| Compound | Space group | System | Method | Result | measured |
|---|---|---|---|---|---|
| strontium copper oxide Sr₂Cu₃O₅ | Cmmm, #65 | +0.8% uniaxial strain along [100] | DFT-PBEsol | DOS within ~0.2 eV of EF 0.318 states/eV per atom; elastic strain energy 0.457 meV/atom; tension-positive uniaxial stress 1.495 GPa | - |
| BaNiSn₂ intermetallic | Cmcm, #63 | - | DFT-HSE06 | DOS within ~0.2 eV of EF 0.440 states/eV per atom; isotropic shear modulus μ (Hill approximation) 33.07 GPa; Hill Young's modulus EH 83.39 GPa; ν (Hill average) 0.261; polycrystalline longitudinal sound velocity 3.842 km s⁻¹; vt (polycrystal) 2.186 km s⁻¹ | - |
| beryllium mercury telluride BeHg₄Te₅ | I4̄, #82 | +0.8% biaxial strain in the (001) plane | DFT-r2SCAN | average volume per atom 32.6 Å³/atom | - |
| Nb₆GaSn intermetallic | Pm3̄, #200 | - | AM05 | DOS within ~0.2 eV of EF 1.545 states/eV per atom | - |
| scandium cobalt aluminum germanide Sc₂CoAl₄Ge₂ | I4/mmm, #139 | -3.6% biaxial strain in the (100) plane, other dimensions held | DFT-r2SCAN | average distance from each atom to its closest neighbor 2.469 angstrom; smallest first-neighbour distance of germanium 2.640 angstrom; distance from germanium to the furthest atom in its first coordination sphere 2.801 angstrom | - |
| CaCu5-type YCo₅ | - | - | DFT-PBEsol | DOS within ~0.2 eV of EF 1.572 states/eV per atom; spin polarization around the Fermi energy -76.80 %; maximum site-projected spin moment 1.460 μ_B | ordered moment = 1.74 μB (CaCu5 type, for Co, neutron diffraction) |
| BC8 silicon | - | - | PET-MAD-S 1.6 (machine-learned potential) | average volume per atom 18.4 Å³/atom | volume = 18.26 Å³/atom (diffraction) |
| Nb7Cr | I4/mmm | - | DFT-PBEsol | bulk modulus B 187 GPa | - |